NiPdGe (P4/nmm) by DFT-r2SCAN → orientation-averaged linear expansion coefficient α(300 K) 12.2 10⁻⁶/K, average linear thermal expansion coefficient between 300 and 1000 K 12.7 10⁻⁶/K, fully quasi-harmonic thermal expansion coefficient at 300 K 13.1 10⁻⁶/K, electronic thermal expansion coefficient α_el 0.1 10⁻⁶/K, average Gruneisen parameter at 300 K 2.17, isochoric temperature derivative of pressure at 300 K 6.2 MPa/K
LaFe₂P₂ (I4/mmm) by DFT-r2SCAN → orientation-averaged linear expansion coefficient α(300 K) 11.1 10⁻⁶/K, average linear thermal expansion coefficient between 300 and 1000 K 11.8 10⁻⁶/K, fully quasi-harmonic thermal expansion coefficient at 300 K 11.6 10⁻⁶/K, electronic thermal expansion coefficient α_el -0.1 10⁻⁶/K, average Gruneisen parameter at 300 K 1.36, isochoric temperature derivative of pressure at 300 K 3.0 MPa/K
YPtP (P6̄m2) by DFT-r2SCAN → orientation-averaged linear expansion coefficient α(300 K) 9.1 10⁻⁶/K, average linear thermal expansion coefficient between 300 and 1000 K 9.6 10⁻⁶/K, fully quasi-harmonic thermal expansion coefficient at 300 K 9.6 10⁻⁶/K, average Gruneisen parameter at 300 K 1.72, isochoric temperature derivative of pressure at 300 K 3.5 MPa/K, zero-point lattice expansion ΔV/V 0.35 % of volume
chromium tetraboride (Pnnm) by DFT-r2SCAN → orientation-averaged linear expansion coefficient α(300 K) 5.1 10⁻⁶/K, average linear thermal expansion coefficient between 300 and 1000 K 7.6 10⁻⁶/K, fully quasi-harmonic thermal expansion coefficient at 300 K 5.2 10⁻⁶/K, electronic thermal expansion coefficient α_el 0.1 10⁻⁶/K, average Gruneisen parameter at 300 K 1.28, isochoric temperature derivative of pressure at 300 K 4.0 MPa/K
gamma-tellurium(IV) oxide by DFT-r2SCAN → orientation-averaged linear expansion coefficient α(300 K) 16.9 10⁻⁶/K, fully quasi-harmonic thermal expansion coefficient at 300 K 19.0 10⁻⁶/K, average Gruneisen parameter at 300 K 0.65, isochoric temperature derivative of pressure at 300 K 1.3 MPa/K, zero-point lattice expansion ΔV/V 0.80 % of volume, V(300 K) 16.14 Å^3/atom [expt.: volume 15.23 Å³/atom (diffraction); TeO2 (P43212): Grüneisen parameter 0.9 (295 K, from thermal expansion and heat capacity); TeO2 (amorphous): linear thermal expansion coefficient 15.5 10⁻⁶/K (glass, below glass transition)]
palladium by DFT-r2SCAN → orientation-averaged linear expansion coefficient α(300 K) 12.0 10⁻⁶/K, average linear thermal expansion coefficient between 300 and 1000 K 12.3 10⁻⁶/K, fully quasi-harmonic thermal expansion coefficient at 300 K 13.1 10⁻⁶/K, average Gruneisen parameter at 300 K 2.33, isochoric temperature derivative of pressure at 300 K 6.4 MPa/K, zero-point lattice expansion ΔV/V 0.39 % of volume [expt.: linear thermal expansion coefficient 11.8 10⁻⁶/K (fcc, 293 K), Grüneisen parameter 2.23 (fcc)]
Ta₃B₂ (P4/mbm) by DFT-r2SCAN → orientation-averaged linear expansion coefficient α(300 K) 5.0 10⁻⁶/K, average linear thermal expansion coefficient between 300 and 1000 K 5.9 10⁻⁶/K, fully quasi-harmonic thermal expansion coefficient at 300 K 5.1 10⁻⁶/K, average Gruneisen parameter at 300 K 1.51, isochoric temperature derivative of pressure at 300 K 4.0 MPa/K, zero-point lattice expansion ΔV/V 0.44 % of volume
Ti2CN (P4/mmm) by DFT-r2SCAN → orientation-averaged linear expansion coefficient α(300 K) 6.8 10⁻⁶/K, average linear thermal expansion coefficient between 300 and 1000 K 8.5 10⁻⁶/K, fully quasi-harmonic thermal expansion coefficient at 300 K 7.1 10⁻⁶/K, electronic thermal expansion coefficient α_el 0.1 10⁻⁶/K, average Gruneisen parameter at 300 K 1.85, isochoric temperature derivative of pressure at 300 K 5.6 MPa/K [expt.: TiC0.5N0.5 (alloy, Fm-3m): linear thermal expansion coefficient 8.8 10⁻⁶/K (298 to 1273 K, high-temperature powder XRD)]
Ni3TeO6 (R3) by r2SCAN+U → orientation-averaged linear expansion coefficient α(300 K) 7.5 10⁻⁶/K, average linear thermal expansion coefficient between 300 and 1000 K 9.1 10⁻⁶/K, fully quasi-harmonic thermal expansion coefficient at 300 K 7.7 10⁻⁶/K, average Gruneisen parameter at 300 K 1.33, isochoric temperature derivative of pressure at 300 K 4.0 MPa/K, zero-point lattice expansion ΔV/V 0.78 % of volume
SiO2 (I-42d) by DFT-r2SCAN → orientation-averaged linear expansion coefficient α(300 K) 7.7 10⁻⁶/K, average linear thermal expansion coefficient between 300 and 1000 K 10.0 10⁻⁶/K, fully quasi-harmonic thermal expansion coefficient at 300 K 7.7 10⁻⁶/K, average Gruneisen parameter at 300 K 0.33, isochoric temperature derivative of pressure at 300 K 0.54 MPa/K, zero-point lattice expansion ΔV/V 1.09 % of volume [expt.: SiO2 (amorphous): linear thermal expansion coefficient 0.5 10⁻⁶/K (298 K); SiO2 (quartz, P3121): Grüneisen parameter 0.675 (298 K)]
B1 zirconium monocarbide by DFT-r2SCAN → orientation-averaged linear expansion coefficient α(300 K) 5.8 10⁻⁶/K, average linear thermal expansion coefficient between 300 and 1000 K 6.9 10⁻⁶/K, fully quasi-harmonic thermal expansion coefficient at 300 K 6.0 10⁻⁶/K, average Gruneisen parameter at 300 K 1.65, isochoric temperature derivative of pressure at 300 K 4.0 MPa/K, zero-point lattice expansion ΔV/V 0.56 % of volume [expt.: linear thermal expansion coefficient 6.7 10⁻⁶/K (fcc)]
Ti₂Pd₃ (Cmcm) by DFT-r2SCAN → orientation-averaged linear expansion coefficient α(300 K) 11.7 10⁻⁶/K, fully quasi-harmonic thermal expansion coefficient at 300 K 13.3 10⁻⁶/K, electronic thermal expansion coefficient α_el 0.1 10⁻⁶/K, average Gruneisen parameter at 300 K 2.26, isochoric temperature derivative of pressure at 300 K 5.9 MPa/K, zero-point lattice expansion ΔV/V 0.38 % of volume
ordered AgAlSe₁.₅S₀.₅ (C2) by DFT-r2SCAN → orientation-averaged linear expansion coefficient α(300 K) 6.3 10⁻⁶/K, average linear thermal expansion coefficient between 300 and 1000 K 7.0 10⁻⁶/K, fully quasi-harmonic thermal expansion coefficient at 300 K 6.5 10⁻⁶/K, average Gruneisen parameter at 300 K 0.66, isochoric temperature derivative of pressure at 300 K 1.1 MPa/K, zero-point lattice expansion ΔV/V 0.45 % of volume
LaAuSb (P6₃/mmc) by r2SCAN+rVV10 → orientation-averaged linear expansion coefficient α(300 K) 12.8 10⁻⁶/K, average linear thermal expansion coefficient between 300 and 1000 K 13.0 10⁻⁶/K, fully quasi-harmonic thermal expansion coefficient at 300 K 13.9 10⁻⁶/K, average Gruneisen parameter at 300 K 1.81, isochoric temperature derivative of pressure at 300 K 2.7 MPa/K, zero-point lattice expansion ΔV/V 0.28 % of volume
yttrium nickel borocarbide (I4/mmm) by DFT-r2SCAN → orientation-averaged linear expansion coefficient α(300 K) 7.8 10⁻⁶/K, average linear thermal expansion coefficient between 300 and 1000 K 9.2 10⁻⁶/K, fully quasi-harmonic thermal expansion coefficient at 300 K 8.1 10⁻⁶/K, electronic thermal expansion coefficient α_el 0.1 10⁻⁶/K, average Gruneisen parameter at 300 K 1.49, isochoric temperature derivative of pressure at 300 K 4.4 MPa/K
3R-CaSi2 (R-3m) by DFT-r2SCAN → orientation-averaged linear expansion coefficient α(300 K) 9.1 10⁻⁶/K, average linear thermal expansion coefficient between 300 and 1000 K 10.0 10⁻⁶/K, fully quasi-harmonic thermal expansion coefficient at 300 K 9.4 10⁻⁶/K, average Gruneisen parameter at 300 K 1.10, isochoric temperature derivative of pressure at 300 K 1.8 MPa/K, zero-point lattice expansion ΔV/V 0.58 % of volume
tetradymite-type Bi2Te2Se (R-3m) by r2SCAN+rVV10 → orientation-averaged linear expansion coefficient α(300 K) 13.3 10⁻⁶/K, average linear thermal expansion coefficient between 300 and 1000 K 13.4 10⁻⁶/K, fully quasi-harmonic thermal expansion coefficient at 300 K 15.1 10⁻⁶/K, average Gruneisen parameter at 300 K 0.88, isochoric temperature derivative of pressure at 300 K 1.1 MPa/K, zero-point lattice expansion ΔV/V 0.24 % of volume
Rh2P (Fm-3m) by DFT-r2SCAN → orientation-averaged linear expansion coefficient α(300 K) 7.7 10⁻⁶/K, average linear thermal expansion coefficient between 300 and 1000 K 8.4 10⁻⁶/K, fully quasi-harmonic thermal expansion coefficient at 300 K 8.0 10⁻⁶/K, average Gruneisen parameter at 300 K 2.08, isochoric temperature derivative of pressure at 300 K 5.6 MPa/K, zero-point lattice expansion ΔV/V 0.44 % of volume
NiCu₃ (Pm3̄m) by DFT-r2SCAN → orientation-averaged linear expansion coefficient α(300 K) 13.5 10⁻⁶/K, average linear thermal expansion coefficient between 300 and 1000 K 14.3 10⁻⁶/K, fully quasi-harmonic thermal expansion coefficient at 300 K 14.6 10⁻⁶/K, electronic thermal expansion coefficient α_el 0.1 10⁻⁶/K, average Gruneisen parameter at 300 K 2.01, isochoric temperature derivative of pressure at 300 K 7.0 MPa/K
Zr₃O (R3̄c) by DFT-r2SCAN → orientation-averaged linear expansion coefficient α(300 K) 6.8 10⁻⁶/K, average linear thermal expansion coefficient between 300 and 1000 K 7.6 10⁻⁶/K, fully quasi-harmonic thermal expansion coefficient at 300 K 7.0 10⁻⁶/K, electronic thermal expansion coefficient α_el 0.1 10⁻⁶/K, average Gruneisen parameter at 300 K 1.35, isochoric temperature derivative of pressure at 300 K 2.8 MPa/K
LaRu₂Al₂B (P4/mmm) by DFT-r2SCAN → orientation-averaged linear expansion coefficient α(300 K) 7.3 10⁻⁶/K, average linear thermal expansion coefficient between 300 and 1000 K 8.1 10⁻⁶/K, fully quasi-harmonic thermal expansion coefficient at 300 K 7.5 10⁻⁶/K, electronic thermal expansion coefficient α_el 0.1 10⁻⁶/K, average Gruneisen parameter at 300 K 1.35, isochoric temperature derivative of pressure at 300 K 2.9 MPa/K
Sr₄PtO₆ (R3̄c) by DFT-r2SCAN → orientation-averaged linear expansion coefficient α(300 K) 11.9 10⁻⁶/K, average linear thermal expansion coefficient between 300 and 1000 K 13.0 10⁻⁶/K, fully quasi-harmonic thermal expansion coefficient at 300 K 12.6 10⁻⁶/K, average Gruneisen parameter at 300 K 1.55, isochoric temperature derivative of pressure at 300 K 3.6 MPa/K, zero-point lattice expansion ΔV/V 0.70 % of volume
CsCl-type ruthenium monosilicide by DFT-r2SCAN → orientation-averaged linear expansion coefficient α(300 K) 8.3 10⁻⁶/K, average linear thermal expansion coefficient between 300 and 1000 K 9.1 10⁻⁶/K, fully quasi-harmonic thermal expansion coefficient at 300 K 8.8 10⁻⁶/K, average Gruneisen parameter at 300 K 2.32, isochoric temperature derivative of pressure at 300 K 6.9 MPa/K, zero-point lattice expansion ΔV/V 0.49 % of volume
tetragonal yttrium dicarbide by DFT-r2SCAN → orientation-averaged linear expansion coefficient α(300 K) 10.1 10⁻⁶/K, average linear thermal expansion coefficient between 300 and 1000 K 11.4 10⁻⁶/K, fully quasi-harmonic thermal expansion coefficient at 300 K 10.7 10⁻⁶/K, electronic thermal expansion coefficient α_el 0.1 10⁻⁶/K, average Gruneisen parameter at 300 K 1.51, isochoric temperature derivative of pressure at 300 K 3.4 MPa/K [expt.: linear thermal expansion coefficient 11.1 10⁻⁶/K (298 K)]